Simulation summary

Compound; Space group; System; Functional; Remark; Result; experimental value
Ti₂TaMoSi₄; #25; +1.5% isotropic strain within the (001) plane; DFT (PBE); -; DOS within ~0.2 eV of EF 0.495 states/eV per atom; -
AuCuBr₂; #115; -; r2SCAN+D3(BJ); -; theoretical direct gap Eg,dir 0.599 eV; -
TaTi₃Si₄; #47; -; DFT-LDA; -; atomic volume 14.2 Å^3/atom; -
Y₂FeAlO₆; #225; 20 GPa; DFT-LDA; -; "DOS within ~0.2 eV of EF 0.333 states/eV per atom; spin polarization near the Fermi level -99.83 %; maximum atom-resolved spin moment 0.837 Bohr magnetons"; -
Hf2ZrTiS8; P-42m; at 10 GPa; DFT-LDA; -; me* 0.14 mₑ; -
Fe₂SbPSe₆; -; two-dimensional (2D) nanosheet, isotropic in-plane strain of +3%; DFT (PBEsol); -; "DOS within ~0.2 eV of EF 0.786 states/eV per atom; spin polarization near the Fermi level -77.87 %; maximum atom-resolved spin moment 0.820 Bohr magnetons; strain energy Es 17.45 meV per atom; average in-plane stress σ2D (+ tensile, − compressive) 2.636 N/m"; -
GeSe; -; two-dimensional (2D) nanosheet; PW91; -; conduction band minimum below the vacuum level 3.46 eV; -
PbTi₂HfO₆; #123; -; PBE+rVV10L; -; magnetization M 0.08 μB per atom; -
GeSiCSn; Pmm2; -; DFT (PBE); -; atomic volume 18.7 Å^3/atom; -
VSe₂; #164; -; r2SCAN+rVV10; "not the ground state; doubtful"; atomic volume 20.6 Å^3/atom; -
Li₂HfMoO₆; #146; -; GW (G0W0@PBE); -; theoretical direct gap Eg,dir 4.995 eV; -
MoNbS₂Se₂; #187; -; MACE-MPA-0 (machine-learned potential); doubtful: it includes the strain energy of another functional's geometry; ΔHf -0.79 eV per atom; -
PbAs2Se2Te2; R-3m; -; rVV10; -; frequency of the lowest Γ-point optical mode (negative values denote imaginary frequencies) 33.37 cm^-1; -
ordered Sn₀.₂₅Si₀.₇₅; #156; constrained to the GeSi₃ lattice; DFT-LDA; -; "C33 246.1 GPa; C44 36.61 GPa"; -
marcasite-type RuP₂; -; -; r2SCAN meta-GGA; -; atomic volume 14.6 Å^3/atom; volume = 14.42 Å³/atom (diffraction)
VCr2AlO6; R3; +2% biaxial strain in the (0001) plane; DFT (PBE); not the ground state; atomic volume 9.9 Å^3/atom; -
Mg2VO4; Fd-3m; spins ferromagnetic; PBE+U; doubtful: the average over energy may be far from the value at the Fermi level itself, and can even change the other way; DOS within ~0.4 eV of EF 0.333 states/eV per atom; -
GaAl₂N₃; #36; -2.4% biaxial strain parallel to (001), zero out-of-plane strain; DFT (PBEsol); -; "frequency of the lowest Γ-point optical mode (negative values denote imaginary frequencies) 130.6 cm^-1; average electronic part of the relative permittivity 4.853"; -
Pt₃NiSi₄; #6; -; DFT (PBEsol); -; DOS within ~0.2 eV of EF 0.278 states/eV per atom; -
MgPbZr₂S₆; #25; -; DFT (PBEsol); -; atomic volume 27.1 Å^3/atom; -
BaC₂; #139; constrained to the SrC₂ lattice; DFT (PBEsol); -; "avg. NN distance rNN 1.752 Å; mean Ba-site bond distance (CN = 10) 2.899 Å"; -
RhCuAl₄; #65; 15 GPa; DFT (PBEsol); -; atomic volume 14.7 Å^3/atom; -
beta-Ge₃N₄; -; -; HSE06 hybrid DFT; -; theoretical Eg 3.72 eV; -
ordered MgGe₀.₅Si₀.₅As₂; #82; 10 GPa; DFT (PBEsol); -; "lattice constant a 6.185 Å; cell parameter along the c axis 8.348 Å; ρ 4.670 g/cc; avg. NN distance rNN 2.348 Å; mean As-site bond distance (CN = 4) 2.428 Å"; -
PHF₂; #19; -2.25% isotropic strain within the (001) plane; HSE06@PBE; -; theoretical direct gap Eg,dir 4.056 eV; -
Ge; -; -; PBEsol0; -; theoretical Eg 1.39 eV; -
MgCu2ZnO4; Pmmm; -; r2SCAN meta-GGA; -; ΔHf -1.47 eV per atom; -
MgCuZn₄O₆; #156; -; DFT (PBEsol); doubtful: it includes the strain energy of another functional's geometry; ΔHf -1.54 eV per atom; -
HfNiGe₂; #26; +1% isotropic strain within the (001) plane; DFT (PBE); -; "longest Ni bond length in the first coordination shell 2.554 Å; out-of-plane strain normal to (001) -1.009 %"; -
Sr₆V₃MnO₁₄; #38; -; PBE+U; -; maximum atom-resolved spin moment 3.800 Bohr magnetons; -
AuCuCd₄Sn₄; #5; -; MACE-MPA-0 (machine-learned potential); without LO-TO splitting; highest phonon wavenumber at q = 0 (without LO–TO splitting) 148 cm^-1; -
Nb₂WMo₂; #166; -3% biaxial strain parallel to (0001), zero out-of-plane strain; DFT (PBEsol); doubtful; strain energy Es 56.79 meV per atom; -